Simulation summary

In experiments on Si3N4 (amorphous), the electron affinity is 2.1 eV.
Task: estimate the HSE06 result for the (0001) surface of β-Si3N4 (P63/m) (5.8 Å film).
Answer: CBM depth below vacuum 3.37 eV

Q: What does HSE06@PBE give for the (1 0 0) surface of AuKS (Cmcm) (film thickness 9.4 Å)?
A: The CBM depth below vacuum is 2.03 eV.

Task: estimate the r2SCAN+D3(BJ) result for a sheet of MnS2 (P-1) (2 layers).
Answer: CBM depth below vacuum 5.32 eV

Task: estimate the PBE result for the (112̄0) surface of AlScO₃ (R3c) (film thickness 7.6 Å).
Answer: CBM depth below vacuum 2.94 eV

Task: estimate the vdW-DF-cx result for the (1 0 0) surface of ordered Sn₀.₅Ge₀.₅O₂ (Cmmm) (film thickness 9.8 Å).
Answer: CBM depth below vacuum 7.23 eV

Task: estimate the PBEsol result for the (1 1 0) surface of zinc blende AlP (F4̄3m) (film thickness 7.7 Å).
Answer: CBM depth below vacuum 4.48 eV

Task: estimate the HSE06+D4 result for the (112̄0) surface of ordered Ga₀.₄In₀.₆As (R3m) (film thickness 8.4 Å).
Answer: CBM depth below vacuum 3.71 eV

Task: estimate the rev-vdW-DF2 result for a two-dimensional structure of ordered MoSe₁.₄Te₀.₆ (Cm) (layer number N = 1) (remark: doubtful).
Answer: CBM depth below vacuum 4.08 eV

Task: estimate the revTPSS result for the (0 1 0) surface of AlIn₂N₃ (Imm2) (film thickness 10.2 Å).
Answer: CBM depth below vacuum 4.34 eV

Task: estimate the r2SCAN result for the (1 0 0) surface of AlInGaN₃ (C2/m) (film thickness 7.5 Å).
Answer: CBM depth below vacuum 6.34 eV

Q: What does r2SCAN give for the (1 1 0) surface of zinc blende Sn₀.₅Ge₀.₅ (slab thickness 6.5 Å, H-passivated)?
A: The CBM depth below vacuum is 3.51 eV.

In experiments on BaTe (cubic, Fm-3m), the electron affinity is 1.43 eV (298 K).
Q: What does HSE06@PBE give for the (1 1 0) surface of B1 BaTe (film thickness 7.5 Å)?
A: The CBM depth below vacuum is 2.42 eV.

Task: estimate the PBEsol result for a two-dimensional structure of ordered Sn₀.₅Ge₀.₅S₀.₅Se₀.₅ (remark: doubtful).
Answer: CBM depth below vacuum 3.43 eV

Task: estimate the r2SCAN result for the (112̄0) surface of ordered Mg₀.₂₅Zn₀.₇₅O (R3̄m) (film thickness 6.1 Å).
Answer: CBM depth below vacuum 4.33 eV

Q: What does LDA give for a sheet of BiSb3Se2Te4 (Cm) (2 layers)?
A: The CBM depth below vacuum is 4.73 eV.

Task: estimate the PBE result for the (0 1 0) surface of CdMg₂O₃ (Immm) (film thickness 9.0 Å).
Answer: CBM depth below vacuum 3.27 eV

Q: What does RPBE give for the (010) surface of Sn2Ge2SeTe3 (Cm) (6.5 Å film)?
A: The CBM depth below vacuum is 3.81 eV.

Task: estimate the HSE06@PBE result for the (112̄0) surface of SnPbSeTe (R3m) (film thickness 4.5 Å).
Answer: CBM depth below vacuum 3.42 eV

Q: What does PBEsol give for the (0 0 1) surface of AlPO₄ (P2₁) (film thickness 9.0 Å)?
A: The CBM depth below vacuum is 4.18 eV.

Q: What does optB88-vdW give for a two-dimensional structure of beta-ZrNI (layer number N = 1)?
A: The CBM depth below vacuum is 4.70 eV.

Experimentally, InSe (layered, R3m) has an electron affinity of 4.45 eV (few layers).
Q: What does HSE06@PBE give for a two-dimensional structure of gamma-InSe (R3m) (2L)?
A: The CBM depth below vacuum is 4.38 eV.

Q: What does PBEsol give for the (112̄0) surface of 2H delafossite InCuO₂ (film thickness 5.0 Å)?
A: The CBM depth below vacuum is 4.28 eV.

Q: What does PBE give for a two-dimensional structure of YLaGeI₂ (R3m) (2L) (remark: doubtful)?
A: The CBM depth below vacuum is 4.37 eV.

Task: estimate the LDA result for a two-dimensional structure of rhombohedral Bi₂Se₃ (2L).
Answer: CBM depth below vacuum 5.39 eV